Simulation summary

Q: What does rev-vdW-DF2 give for NbMoS2Se2 (P-6m2)?
A: The atomic volume is 19.8 Å^3/atom.

Task: estimate the LDA result for zinc-blende ZrC.
Answer: atomic volume 15.6 Å^3/atom
In the lab, ZrC (Fm-3m) shows a volume of 12.98 Å³/atom (298 K, diffraction).

Task: estimate the PET-OMAD-S (machine-learned potential) result for SnPtS4 (Imma).
Answer: atomic volume 21.9 Å^3/atom

Q: What does PET-OMAD-S (machine-learned potential) give for copper niobium oxide (CuNbO<sub>3</sub>) (R-3c) (at a pressure of 6 GPa)?
A: The atomic volume is 10.6 Å^3/atom.
In the lab, CuNbO3 (C2/m) at ambient pressure shows a volume of 13.54 Å³/atom (diffraction).

Task: estimate the revPBE result for cubic LaTiO3 (Pm-3m).
Answer: atomic volume 12.6 Å^3/atom
In the lab, it shows a volume of 12.05 Å³/atom (diffraction).

Q: What does PET-OMat-S (machine-learned potential) give for strontium zirconium vanadium oxide (Sr<sub>2</sub>ZrVO<sub>6</sub>) (P4/mmm) ((001)-plane biaxial strain: +1.5%)?
A: The atomic volume is 13.5 Å^3/atom.

Task: estimate the non-SCC DFTB (tight binding) result for SiO<sub>2</sub> (Fddd).
Answer: atomic volume 13.1 Å^3/atom
Experiment gives SiO2 (P3221) a volume of 12.54 Å³/atom (diffraction).

Task: estimate the PBE result for niobium chromium silicide (NbCrSi) (P-62m).
Answer: atomic volume 14.1 Å^3/atom

Q: What does vdW-DF-C09 give for strontium titanium tin oxide (Sr<sub>2</sub>TiSnO<sub>6</sub>) (P4/mmm) (at a pressure of 2 GPa)?
A: The atomic volume is 12.6 Å^3/atom.

Q: What does MEAM (force field) give for rock-salt TiC?
A: The atomic volume is 10.8 Å^3/atom.
In the lab, it shows a volume of 10.13 Å³/atom (diffraction).

Q: What does vdW-DF-cx give for TaWVP3 (Cm)?
A: The atomic volume is 14.5 Å^3/atom.

Q: What does LDA give for vacancy-ordered double perovskite K2TiCl6 (Fm-3m)?
A: The atomic volume is 23.0 Å^3/atom.
In the lab, it shows a volume of 26.08 Å³/atom (diffraction).

Task: estimate the SevenNet-l3i5 (machine-learned potential) result for sodium tin oxide (Na<sub>2</sub>Sn<sub>2</sub>O<sub>5</sub>) (P4/mmm).
Answer: atomic volume 14.2 Å^3/atom

Task: estimate the RPBE result for gold cadmium germanide (AuCdGe<sub>8</sub>) (Cmmm).
Answer: atomic volume 22.8 Å^3/atom

Task: estimate the SevenNet-l3i5 (machine-learned potential) result for Ba<sub>10</sub>InAl<sub>10</sub>Bi intermetallic (Pmm2) ((001)-plane biaxial strain: +0.8%).
Answer: atomic volume 33.3 Å^3/atom

Q: What does PBEsol give for Ba2TiSnO6 (Amm2) (+2.4% uniaxial strain along [100])?
A: The atomic volume is 13.6 Å^3/atom.